Computed values

formula	symmetry	case	lab value	method	remark	result
fluorite-type nickel disilicide (1 1 1)	-	15.6 Å film	-	RPBE	doubtful: it includes the strain energy of another functional's geometry	specific surface energy 0.96 J/m^2
ordered Mg₀.₈Zn₀.₂O (1 0 0)	C2/m	17.2 Å film	-	DFT-PBEsol	-	average nearest-neighbor distance ⟨d_NN⟩ 2.026 angstrom; distance between the top and bottom atomic planes of the slab 16.25 angstrom; shortest interatomic contact 1.868 angstrom
tin dioxide (0001)	P3₁21	12.8 Å film	-	DFT-PBE	-	average nearest-neighbor distance ⟨d_NN⟩ 1.979 angstrom; distance between the top and bottom atomic planes of the slab 9.824 angstrom; shortest interatomic contact 1.942 angstrom
ordered Si₀.₇₅Ge₀.₂₅C	-	two-dimensional structure	-	DFT-PBE	-	average nearest-neighbor distance ⟨d_NN⟩ 1.801 angstrom; distance between the outermost atomic planes 0.000 angstrom; lattice parameter along the a axis 6.281 angstrom; average nearest-neighbor distance around Si (CN = 3) 1.796 angstrom; average nearest-neighbor distance around Ge (CN = 3) 1.867 angstrom
vacancy-ordered double perovskite cesium tellurium chloride	Fm-3m	-	volume 31.65 Å³/atom (diffraction)	DFT-PBE	-	volume 35.4 Å^3/atom
body-centered tetragonal tin (1 1 0)	I4/mmm	15.1 Å film	Sn (I41/amd): mean surface energy 0.685 J/m² (in Sn vapour, wire stretching)	DFT-PBE	doubtful	specific surface energy 0.36 J/m^2
wolframite-type indium niobate (0 0 1)	-	7.7 Å film	-	DFT-r2SCAN	-	average nearest-neighbor distance ⟨d_NN⟩ 1.930 angstrom; distance between the top and bottom atomic planes of the slab 6.844 angstrom; shortest interatomic contact 1.807 angstrom
ordered Cs₀.₅K₀.₅Br	R-3m	-	-	PBE+D3	-	theoretical largest eigenvalue gap in the neighborhood of the Fermi level 4.388 eV; theoretical energy gap between occupied and unoccupied states 4.388 eV
MgCdZn2Te4	Cm	(010) surface, 11.0 Å film	-	LAK	-	theoretical direct band gap 2.358 eV
Na₂LiN₃C₃O₃	Cm	-	-	SCAN	-	theoretical energy gap 4.92 eV
Pt4TeS3Se4	-	sheet	-	RPBE	doubtful	ionization potential (IP) 5.55 eV
Ta2O5	Cmmm	N substituting for O (site 1 of 3), 20% N	-	TPSS	-	total spin magnetic moment of the cell 1 μ_B; maximum local spin moment 0.690 μ_B
SnBiSbTe₄	C2/m	two-dimensional structure, 1 layer	-	PET-MAD-S 1.6 (machine-learned potential)	doubtful: it includes the strain energy of another functional's geometry	enthalpy of formation -0.22 eV atom⁻¹
rocksalt niobium carbide (0 0 1)	-	17.7 Å film	NbC (Fm-3m): mean surface energy 2.35 J/m²	DFT-PBE	doubtful: it includes the strain energy of another functional's geometry	specific surface energy 1.34 J/m^2
calcite-type aluminum orthoborate	-	-	-	DFT-PBEsol	-	frequency of the highest optical mode at Γ in the computed cell 1251 cm-1
Nb2AlC MAX phase	P63/mmc	Si substituting for Al, under -0.75% of biaxial strain in the (0001) plane (on the ordered crystal's own axes), 1 in 8	-	DFT-PBE	doubtful	energy of substitution 0.06 eV
MoPt2Si3	Pmc21	Sb substituting for Si (next to 1 Mo, 5 Pt and 2 Si), 1 in 12	-	DFT-PBEsol	-	energy of substitution 1.62 eV
Sn4Re4AsS15	P3m1	-	-	DFT (LDA)	-	DOS within ~0.4 eV of E_F 0.328 states/eV per atom
PZT 50/50	I4mm	N replacing O (site 1 of 3), 16.7% N	-	rSCAN	-	total spin magnetic moment of the cell 0.999 μ_B; maximum local spin moment 0.557 μ_B
ordered Sc₀.₅Ga₀.₅N (10-10)	R-3m	5.4 Å film	-	DFT-PBEsol	-	electron affinity 2.67 eV
YB2	-	(11-20) film, about 10 Å thick, with Hf for the outermost Y	-	WC	-	DOS within ~0.2 eV of E_F 0.554 states/eV per atom
Y₂CO (10-10)	R-3m	4.0 Å film	-	DFT-PBE	-	E_vac − E_F 2.18 eV
ordered Sn₀.₅Ge₀.₅C	P3m1	Sb replacing Ge (site 1 of 2), 25% Sb	-	revPBE+D3	doubtful	total spin magnetic moment of the cell 0.156 μ_B; maximum local spin moment 0.064 μ_B
Si3C	P3m1	-	-	DFT-r2SCAN	-	lattice parameter along the a axis 3.405 angstrom; length of lattice vector c 5.864 angstrom; mass density 2.716 g/cm3; average nearest-neighbor distance ⟨d_NN⟩ 2.027 angstrom; shortest interatomic contact 1.919 angstrom